We ran r2SCAN+rVV10 on La2 P1 Te1 (space group R-3m) and found that its real relative permittivity (n² − k²) at 633 nm is 6.5 and its absorptive part ε_2 of the complex permittivity for 633 nm light is 1.6.
When Ca1 N4 Y2 Zr1 (space group P2/m) is calculated with r2SCAN meta-GGA, the interband ε_2 at 0.5 eV is 0.55, the interband ε_2 at 0.75 eV is 0.41, the interband ε_2 at 1 eV is 2.4, the interband ε_2 at 1.25 eV is 5.6, the interband ε_2 at 1.5 eV is 6.7 and the interband ε_2 at 2 eV is 5.7.
When Pd12Au3Al (space group P4/mmm) is calculated with r2SCAN meta-GGA, the spin contribution to the total magnetic moment with SOC is 0.66 μB per formula unit.
When Co1 Cr1 P2 (space group Pmn2_1) is calculated with r2SCAN meta-GGA, the d(log moment)/d(log volume) is 1.63 and the bulk modulus of elasticity is 150 GPa.
When Nb1 Ni1 P1 Zr1 (space group P2_1/m) is calculated with r2SCAN meta-GGA, the bulk modulus B_0 is 191 GPa.
We ran r2SCAN+rVV10 on H2 S3 Si2 (space group P-42_1c) and found that its mean Si Bader volume is 5.8 Å3, its mean H Bader volume is 11.2 Å3 and its mean S Bader volume is 31.3 Å3.
We ran r2SCAN+rVV10 on Cl4 Cs2 Pu1 (space group I4/mmm) and found that its NN Pu–Cl separation is 2.77 angstrom and its NN Cs–Cl separation is 3.38 angstrom.
When C1 Sc2 Sn1 Zr1 (space group P4/mmm) is calculated with r2SCAN meta-GGA, the average Sc Bader charge is 1.50 e, the average Zr Bader charge is 1.38 e, the average Sn Bader charge is -2.03 e and the average C Bader charge is -2.35 e.
We ran r2SCAN+rVV10 on Ca2 Sb2 Sr1 (space group P-3m1) and found that its V/N is 35.9 A^3/atom.
When YbMnSb2 (space group P4/nmm) is calculated with r2SCAN meta-GGA, the largest sphere-integrated spin magnetic moment is 4.05 μ_B. When YbMnSb2 (orthorhombic Pnma) is measured, the ordered moment is 3.17 μB (single crystal, for Mn, single-crystal neutron diffraction).
We ran HSE06 hybrid DFT on C8H2Cl2O4Zn (space group P2_1/c) and found that its calculated smallest valence-to-conduction band separation at the same k-point is 4.00 eV and its calculated band gap with SOC is 4.00 eV.
When Ca2 Mg1 O7 Si2 (space group P2_1/c) is calculated with HSE06 hybrid DFT, the calculated smallest valence-to-conduction band separation at the same k-point is 6.51 eV and the calculated band gap with SOC is 6.51 eV. When Ca2 Mg1 O7 Si2 (P-421m) is measured, the optical gap is 7.0 eV (roughly, between 10 K and room temperature, from the excitation spectra of Eu²⁺).
When As2 Sr3 (space group I-42d) is calculated with r2SCAN+rVV10, the m_e* (∥ ab) is 0.26 m_0 and the electron effective mass along c is 0.19 m_0.
When Ag3TaTe4 (space group P-43m) is calculated with r2SCAN+rVV10, the calculated smallest same-k valence-to-conduction gap with SOC is 1.79 eV.
We ran r2SCAN meta-GGA on Cu2 Pt2 Zr1 (space group C2/m) and found that its plasma energy is 4.83 eV, its square root of the mean-square Fermi velocity is 5.37 ×10⁵ m/s, its ρ·λ is 12.0 ×10⁻¹⁶ Ω m², its plasma frequency along the direction where it is lowest is 3.98 eV, its maximum plasma energy ħω_p is 5.22 eV and its electrical resistivity times electron mean free path (ρ·λ) for transport along the best axis is 10.4 ×10⁻¹⁶ Ω m².
When Ca2 Ir4 P3 Zn1 (space group P-4m2) is calculated with r2SCAN meta-GGA, the V/N is 16.3 A^3/atom.
We ran r2SCAN meta-GGA on Ba4 O9 Ta2 (space group P-3c1) and found that its mean Ba Bader volume is 24.6 Å3, its mean Ta Bader volume is 9.6 Å3 and its mean O Bader volume is 15.7 Å3.
When Pd3 Si2 Sr3 (space group Pnma) is calculated with r2SCAN meta-GGA, the ΔE_f is -0.75 eV atom⁻¹.
We ran r2SCAN meta-GGA on At1 Ba2 N1 (space group R-3m) and found that its E_g (r2SCAN, no SOC) is 1.36 eV.
We ran r2SCAN meta-GGA on Heusler LiNi2Ge and found that its density of states at the Fermi level is 0.59 per eV per atom.
We ran r2SCAN+rVV10 on Cs2OsOCl5 (space group I4mm) and found that its basal-plane hole effective mass is 13 m_0 and its hole effective mass along the c axis is 5.6 m_0.
When Hf1 Li2 Rb2 S4 (space group C2/m) is calculated with r2SCAN shifted to the HSE06 gap, the index of refraction along c at a wavelength of 589 nm is 2.20, the refractive index at 589 nm normal to the bc plane is 2.33 and the n_b(589 nm) is 2.40.
When Co7 Mn2 Sc3 (space group R-3m) is calculated with r2SCAN meta-GGA, the elastic shear modulus is 39.8 GPa, the tensile modulus is 109 GPa, the transverse contraction ratio is 0.37, the mass density is 6.58 g cm⁻³, the bulk modulus of elasticity is 136 GPa and the universal anisotropy index A^U is 1.7.
When HfZr3C2Sb2 (space group P3m1) is calculated with r2SCAN meta-GGA, the plasma energy is 4.85 eV, the square root of the mean-square Fermi velocity is 5.84 ×10⁵ m/s, the ρ·λ is 12.7 ×10⁻¹⁶ Ω m², the plasma frequency along the direction where it is lowest is 3.76 eV, the maximum plasma energy ħω_p is 5.31 eV and the electrical resistivity times electron mean free path (ρ·λ) for transport along the best axis is 10.6 ×10⁻¹⁶ Ω m².
We ran r2SCAN meta-GGA on Au1 N1 Zr2 (space group Cmcm) and found that its unscreened free-carrier plasma energy ħω_p is 3.22 eV, its smallest eigenvalue of the unscreened plasma frequency tensor is 2.58 eV, its energy of the lowest plasmon mode is 14.67 eV, its LSPR quality factor −ε′/ε″ (λ = 633 nm) is 0.06, its opaque-surface solar absorptance α_sol is 44 % and its T_lum (film thickness 10 nm) is 24 %.
We ran r2SCAN+rVV10 on Pb6 Po1 S5 (space group C2/m) and found that its E_above_hull is 39 meV atom⁻¹, its E_coh per atom is 3.61 eV atom⁻¹, its mass density is 8.01 g cm⁻³ and its DFT+SOC formation energy is -0.456 eV atom⁻¹.
When Ca3Au3In (space group C2/m) is calculated with r2SCAN meta-GGA, the density of states at the Fermi level is 0.50 per eV per atom.
When CdVBr4 (space group C2/m) is calculated with r2SCAN+U+rVV10, the V/N is 27.3 A^3/atom.
We ran r2SCAN meta-GGA on Li1 O4 P1 Pb1 (space group Pna2_1) and found that its NN P–O separation is 1.53 angstrom, its NN Li–O separation is 1.91 angstrom and its NN Pb–O separation is 2.36 angstrom.
We ran HSE06 hybrid DFT on Cr1 F6 Mg1 (space group P312) and found that its calculated VBM–CBM gap is 3.14 eV.
We ran r2SCAN meta-GGA on Cu1 La2 Ni1 (space group Amm2) and found that its La 5d orbital occupancy per atom is 2.4, its band center ε_5d − E_F of occupied La states is -1.79 eV, its La 4f orbital occupancy per atom is 0.2, its band center ε_4f − E_F of occupied La states is -1.55 eV, its Ni 3d orbital occupancy per atom is 8.9 and its band center ε_3d − E_F of occupied Ni states is -1.69 eV.
We ran r2SCAN meta-GGA on Cr1 Mn1 Nb2 (space group P4/mmm) and found that its N_4d(E_F) of Nb in states/(eV·Nb atom) is 0.25, its N_3d(E_F) of Cr in states/(eV·Cr atom) is 0.58 and its N_3d(E_F) of Mn in states/(eV·Mn atom) is 0.41.